Computed values

We ran HSEsol+SOC on CaZrPb2O6 (F-43m) and found that its calculated minimum vertical band gap is 3.816 eV and its median photon energy hν for optical transitions is 7.423 eV.
When CdHg2Zn2S5 (R3m) (at 8 GPa) is calculated with LAK, the calculated minimum vertical band gap is 1.151 eV.
We ran HSE06 on cubic Sr2MoCdO6 (Fm-3m, no. 225) and found that its calculated minimum vertical band gap is 3.733 eV.
When zinc silicate-II (at p = 2.5 GPa) is calculated with HSE06, the calculated minimum vertical band gap is 4.817 eV. Measurements on Zn2SiO4 (willemite, R-3) at ambient pressure find a band gap of 5.4 eV.
When hexagonal YAuO2 (P63/mmc, no. 194) (under uniaxial strain of +3% in the [11-20] direction, other dimensions fixed) is calculated with HSE06@PBE, the calculated minimum vertical band gap is 3.455 eV.
We ran revM11 on Cs2NaSbO4 (I-4) (at 1 GPa) and found that its calculated minimum vertical band gap is 9.839 eV.
When orthorhombic Rb4K8SbAsBi2 (Imm2, no. 44) (at p = 2 GPa) is calculated with PBE0, the calculated minimum vertical band gap is 1.256 eV.
We ran r2SCAN on orthorhombic MgLaLuO4 (Aem2, no. 39) and found that its calculated minimum vertical band gap is 4.494 eV.
When Ba2HfOS3 (Immm) (+1% biaxial strain in the (001) plane) is calculated with MN15-L, the calculated minimum vertical band gap is 2.221 eV.
We ran HSE06+D3 on orthorhombic CH4N2Se (Pnma, no. 62) and found that its calculated minimum vertical band gap is 4.240 eV.
We ran HSE06+D3(BJ) on orthorhombic C5H5Br2N (Pca21, no. 29) (at p = 1.5 GPa) and found that its calculated minimum vertical band gap is 3.535 eV.
When monoclinic germanium dioxide (C2/m, no. 12) is calculated with r2SCAN, the calculated minimum vertical band gap is 4.386 eV. In experiments on GeO2 (rutile, P42/mnm), the optical gap is 5.35 eV (direct-allowed transition).
We ran rVV10 on monoclinic C20H12I2N4O4 (Cc, no. 9) and found that its calculated minimum vertical band gap is 1.074 eV.
When cubic copper(I) tetracyanoborate (P-43m, no. 215) (biaxially strained by -2% in the (110) plane) is calculated with PBEsol, the calculated minimum vertical band gap is 3.419 eV.
We ran HSE06 on orthorhombic BaScCuS3 (Cmcm, no. 63) and found that its calculated minimum vertical band gap is 2.026 eV. In experiments on it, the band gap is 2.06 eV (powder, diffuse reflection spectroscopy).
We ran HSE06+D3 on InGaO3 (Cmc21) (+2% biaxial strain in the (010) plane, other dimensions held) and found that its calculated minimum vertical band gap is 3.353 eV, its strain energy Es is 9.247 meV per atom and its avg. in-plane stress (+ = tension) is 5.883 GPa. Experimentally, unstrained InGaO3 (β-Ga2O3 type, C2/m) has a band gap of 3.3 eV (approximate).